First-principles data

| Formula | Symmetry | Case | Functional | Remark | Result | experimental value |
|---|---|---|---|---|---|---|
| TiSi₂C₃ | No. 156 | substitutional Zr impurity at the Ti site (ZrTi), substituted fraction x = 1/9 | ωB97X | - | calculated widest band gap in the vicinity of the Fermi level 6.082 eV; calculated energy gap between occupied and unoccupied states 6.082 eV | - |
| Ba₂LaNbO₆ (barium lanthanum niobium oxide) | No. 12 | substitutional Ag impurity at the Nb site (AgNb), substituted fraction x = 1/4 | DFT (PBEsol) | - | calculated widest band gap in the vicinity of the Fermi level 1.497 eV; calculated energy gap between occupied and unoccupied states 0.748 eV | - |
| BaSrMgTaO₆ | No. 216 | substitutional K impurity at the Sr site (KSr), substituted fraction x = 1/4 | r²SCAN+SOC | - | DOS near EF (about ±0.4 eV) 0.742 states/eV per atom | - |
| CaSnO3 | R-3 | - | SCAN+rVV10 | - | calculated widest band gap in the vicinity of the Fermi level 3.683 eV; calculated energy gap between occupied and unoccupied states 3.683 eV | band gap 4.4 eV (powder, optical absorption) |
| Cu₄As (copper arsenide) | No. 87 | (110) surface plane, t_film = 8.2 Å | r²SCAN+D3(BJ) | - | E_vac − EF 5.17 eV | - |
| CsH | P63/mmc | (10-10) surface, 18.6 Å film | HSE06 hybrid DFT | - | ionization potential (IP) 2.72 eV | - |
| Ti5Ir3 | P4/mmm | Mg substituting for Ti (site 3 of 3), 1 in 20 | HSE06 hybrid DFT | - | DOS near EF (about ±0.4 eV) 0.387 states/eV per atom | - |
| Cu₂In intermetallic | No. 63 | neutral Cu-on-In antisite defect (CuIn), 36-atom supercell, Cu-rich conditions | DFT (PBEsol) | - | ΔEf 0.29 eV | - |
| CaIn₂Bi₂ intermetallic | No. 194 | - | PET-OMAD-S (machine-learned potential) | - | formation enthalpy -0.30 eV atom⁻¹ | - |
| CoS₂O₆F₂ | No. 147 | - | r²SCAN+rVV10 | doubtful | unit-cell parameter c 6.658 angstrom; average spacing between neighboring layers 6.658 angstrom | - |
| MgZnSe₂ (magnesium zinc selenide) | No. 33 | (010) surface plane, t_film = 8.2 Å | r²SCAN+rVV10 | - | surface energy per unit area 0.53 J/m² | - |
| VCo3 | Pm-3m | Ag substituting for Co, 1 in 24 | r2SCAN meta-GGA | - | DOS near EF (about ±0.4 eV) 0.817 states/eV per atom | - |
| Ga₂AlN₃ (gallium aluminum nitride) | No. 9 | substitutional C impurity at the N site (CN) (site 2 of 3), substituted fraction x = 1/24 | CAM-B3LYP | doubtful | calculated widest band gap in the vicinity of the Fermi level 4.094 eV | Ga2AlN3 (alloy, P63mc): band gap 4.09 eV (film, photoluminescence peak) |
| Hf₄ZnGa intermetallic | No. 124 | substitutional Tl impurity at the Ga site (TlGa), substituted fraction x = 1/4 | AM05 | doubtful: it includes the strain energy of another functional's geometry | ΔE_sub 1.89 eV | - |
| YMn3Ga4O12 | Im-3 | - | mTASK | not the ground state | magnetic moment per atom 0.60 μB per atom | - |
| GeSiO₄ | No. 7 | neutral vacant O site (VO) (site 4 of 4), 24-atom supercell | HSE06@PBE | - | calculated widest band gap in the vicinity of the Fermi level 5.942 eV; calculated energy gap between occupied and unoccupied states 5.942 eV | - |
| MgPd₁₄In intermetallic | No. 123 | neutral vacant Pd site (VPd) (site 4 of 5), supercell size: 32 atoms, reference: pure elements | r2SCAN meta-GGA | - | ΔEf 1.04 eV | - |
| Sc₅Co₂ intermetallic | No. 15 | - | DFT (PBEsol) | - | atomic volume 19.0 Å3/atom | - |
| Sb₃AsS₆ | - | neutral vacant As site (VAs) in a sheet, supercell size: 40 atoms, reference: pure elements | rev-vdW-DF2 | doubtful: it includes the strain energy of another functional's geometry | ΔEf 1.82 eV | - |
| Sc₆Zr₂O (scandium zirconium oxide) | No. 12 | - | DFT (PBEsol) | - | formation enthalpy -0.65 eV atom⁻¹ | - |
| LaSc2Rh9 | C2/m | Co substituting for Rh (12-fold site), 1 in 27 | N12 | doubtful: it includes the strain energy of another functional's geometry | ΔE_sub 0.38 eV | - |
| Lu₂CAt₂ | No. 164 | 2D sheet, 3 layers thick | HSE06+D3 | - | ionization potential (IP) 4.68 eV | - |
| K2NaLi3Ni2O4 | C222 | - | LDA+U | doubtful: it includes the strain energy of another functional's geometry | excess enthalpy over a mechanical mixture of I4/mmm KNa₂NiO₂ and I4/mmm KLi₂NiO₂ -122.1 meV per atom | - |
| Y₂IrSi₂ (yttrium iridium silicide) | No. 127 | (100) surface plane, t_film = 9.7 Å | r²SCAN+SOC | - | DOS near EF (about ±0.2 eV) 0.614 states/eV per atom | - |
| Au3Cu | Pm-3m | Rh substituting for Au, 1 in 24 | r²SCAN-L | - | DOS near EF (about ±0.4 eV) 0.295 states/eV per atom | - |
| YPdBi₂ intermetallic | No. 129 | (100) surface plane, t_film = 9.2 Å | r2SCAN meta-GGA | doubtful | DOS near EF (about ±0.2 eV) 0.481 states/eV per atom | - |
| La₂Rh₂Ga intermetallic | No. 64 | (110) surface plane, t_film = 10.1 Å | r2SCAN meta-GGA | - | DOS near EF (about ±0.2 eV) 0.857 states/eV per atom | - |
| Mg15InCu4Ga4 | C2 | - | DFT-LDA | - | DOS near EF (about ±0.4 eV) 0.369 states/eV per atom | - |
| LaScCu₄ intermetallic | No. 191 | - | r2SCAN meta-GGA | - | unit-cell edge length a 4.248 angstrom; unit-cell parameter c 6.908 angstrom | - |
| (112̄0) Cd₃ZnSTe₃ surface | No. 160 | t_film = 8.8 Å | DFT (PBEsol) | - | CBM depth below vacuum 3.94 eV | - |
| TaW intermetallic | No. 227 | (110) surface plane, t_film = 9.1 Å | DFT (PBEsol) | - | surface energy per unit area 3.07 J/m² | - |
| Ba₃SSe₂ | No. 15 | substitutional As impurity at the S site (AsS), substituted fraction x = 1/6 | revPBE0 | doubtful | calculated widest band gap in the vicinity of the Fermi level 1.857 eV | - |